compound & symmetry & case & theory & remark & result & observed \\
\hline
TiHf2TaSi4 & Pmmm & -1.5% uniaxial strain along [100] & r2SCAN meta-GGA & - & longest Hf bond length in the first coordination shell 3.052 angstrom; avg. transverse strain ε$_T$ 0.461 % & - \\
Br$_5$CsNiRb & Imm2, #44 & - & HSE06 hybrid DFT & - & atomic volume 37.7 Å^3/atom & - \\
MnPt2Co3 & C2/m & +1.5% uniaxial strain along [010] & DFT (PBEsol) & - & near-Fermi-level density of states (DOS, window half-width ≈ 0.2 eV) 1.546 states/eV per atom; electron spin polarization in an energy window around E$_F$ -25.65 %; highest spin moment of any atom 2.924 μ_B; strain-induced change in total energy 1.323 meV atom⁻¹; longitudinal stress in uniaxial tension (+) or compression (−) 2.282 GPa & - \\
CrIrTiZn & F$\bar{4}$3m, #216 & ↑↑↓↓ spin order & OFR2 & doubtful: so small a gap may close between the k-points & calculated band gap 0.08 eV & - \\
Zr2TiAg3 & P4/mmm & - & SevenNet-l3i5 (machine-learned potential) & - & Voigt–Reuss–Hill shear modulus 34.51 GPa; polycrystalline Young's modulus (Hill) 93.76 GPa; elastic modulus C$_{11}$ 145.2 GPa; elastic modulus C$_{12}$ 68.78 GPa; elastic modulus C$_{13}$ 108.8 GPa; elastic modulus C$_{33}$ 162.2 GPa & - \\
CoMn$_2$Ni$_2$Pt & P4mm, #99 & - & PET-OMat-S (machine-learned potential) & without LO-TO splitting & maximum zone-center phonon frequency (no LO-TO splitting) 254 cm^-1 & - \\
Mg2CdS2Te & P3m1 & - & r2SCAN meta-GGA & - & E$_f$ -1.10 eV atom⁻¹ & - \\
BaCdAu2As2 & P-3m1 & - & DFT (PBEsol) & - & near-Fermi-level density of states (DOS, window half-width ≈ 0.2 eV) 0.301 states/eV per atom & - \\
C$_4$H$_4$Cl$_2$HgN$_2$O & P2$_1$/c, #14 & external pressure of 3 GPa & r2SCAN+D3(BJ) & - & atomic volume 11.5 Å^3/atom & C4H4Cl2HgN2O (P21/c) at ambient pressure: volume = 13.60 Å³/atom (295 K, diffraction) \\
Hf$_3$Rh$_2$Ru & P4/mmm, #123 & external pressure of 4 GPa & r2SCAN meta-GGA & - & calculated band gap 0.00 eV & - \\
antiperovskite OSnSr$_3$ & - & - & r2SCAN meta-GGA & - & atomic volume 27.4 Å^3/atom & - \\
GaNiPdSc & F$\bar{4}$3m, #216 & - & r2SCAN meta-GGA & - & density 7.851 g/cm3; average nearest-neighbour interatomic distance 2.679 angstrom; length of lattice vector a 6.186 angstrom; average distance from the Sc site to its 8 nearest neighbors 2.679 angstrom & - \\
monoclinic BaBiO3 & C2/m & +3% uniaxial strain along [001] & r2SCAN meta-GGA & - & strain-induced change in total energy 7.007 meV atom⁻¹; longitudinal stress in uniaxial tension (+) or compression (−) 4.708 GPa & - \\
AuP$_2$U & I4/mmm, #139 & - & HSE06 hybrid DFT & doubtful & highest spin moment of any atom 1.774 μ_B & - \\
Ta$_4$VW & C2/m, #12 & - & DFT-LDA & - & near-Fermi-level density of states (DOS, window half-width ≈ 0.2 eV) 1.239 states/eV per atom & - \\
FeCo9Ni2 & P3m1 & - & PBEsol+SOC & - & near-Fermi-level density of states (DOS, window half-width ≈ 0.4 eV) 1.034 states/eV per atom; highest spin moment of any atom 2.256 μ_B; maximum absolute m$_{orb}$ over all atomic sites 0.074 μ_B & - \\
Ag$_5$Al$_4$ & P$\bar{1}$, #2 & uniaxial strain ε = -1.5% along [001] & DFT (PBEsol) & - & atomic volume 16.1 Å^3/atom & - \\
Ga4AlBAs6 & P3m1 & - & MS2 & doubtful: it includes the strain energy of another functional's geometry & E$_f$ -0.23 eV atom⁻¹ & - \\
Au$_2$CdSiTe$_4$ & I$\bar{4}$2m, #121 & - & DFT (PBEsol) & - & Voigt–Reuss–Hill shear modulus 16.34 GPa; polycrystalline Young's modulus (Hill) 44.60 GPa; elastic modulus C$_{11}$ 69.33 GPa; elastic modulus C$_{12}$ 48.37 GPa; elastic modulus C$_{13}$ 48.36 GPa; elastic modulus C$_{33}$ 64.51 GPa & - \\
CaCdOS & P63mc & +1% uniaxial strain along [0001] & r2SCAN meta-GGA & - & atomic volume 19.8 Å^3/atom & - \\
CoNi$_4$Si$_3$Y$_2$ & P$\bar{4}$m2, #115 & fixed Y$_2$CoNi$_4$Ge$_3$ cell & PBEsol+DMFT & - & calculated band gap 0.00 eV & - \\
HfPt2Se6 & C2/m & - & DFT-LDA & - & calculated direct band gap 0.683 eV & - \\
La3Cu7Pd2 & R-3m & - & PET-OMat-S (machine-learned potential) & - & lowest zone-centre optic mode frequency (negative when imaginary) 49.30 cm^-1 & - \\
CuMg$_3$RhY$_3$Zn & P$\bar{6}$2m, #189 & - & PET-OMat-S (machine-learned potential) & - & E$_f$ -0.40 eV atom⁻¹ & - \\
Rb$_2$S$_4$Sn$_2$Sr & C2/m, #12 & - & r2SCAN meta-GGA & doubtful & hole conductivity effective mass (directional harmonic mean) 0.571 mₑ & - \\
Co$_2$NiSc$_4$Zn & R$\bar{3}$m, #166 & uniaxial strain ε = +4.5% along [1$\bar{1}$00] & MGGAC & - & calculated band gap 0.00 eV & - \\
Ca2LiPt4Ge3 & P-4m2 & - & MACE-MPA-0 (machine-learned potential) & - & Voigt–Reuss–Hill shear modulus 18.87 GPa; polycrystalline Young's modulus (Hill) 52.89 GPa; elastic modulus C$_{11}$ 113.7 GPa; elastic modulus C$_{12}$ 58.68 GPa; elastic modulus C$_{13}$ 91.26 GPa; elastic modulus C$_{33}$ 129.6 GPa & - \\
HfNi2As2 & I4/mmm & - & r2SCAN meta-GGA & - & atomic volume 14.8 Å^3/atom & - \\
InO$_6$SbSc$_2$ & R3, #146 & - & HSE06 hybrid DFT & - & atomic volume 12.7 Å^3/atom & - \\
SC16 AsGa & Pa$\bar{3}$, #205 & (001) in-plane biaxial strain of +0.8% & GAM & - & strain-induced change in total energy 0.672 meV atom⁻¹; average in-plane stress (tensile positive) 0.836 GPa & - \\
Br$_3$ClCs$_2$Ge & Immm, #71 & ε$_{biax}$ = -3% in the (001) plane, all other strains zero & PET-OMAD-S (machine-learned potential) & - & strain-induced change in total energy 11.33 meV atom⁻¹; average in-plane stress (tensile positive) -1.837 GPa & - \\
AuCoIn$_2$Ni$_2$ & P$\bar{4}$m2, #115 & - & DFT (PBEsol) & not the ground state & atomic volume 15.3 Å^3/atom & - \\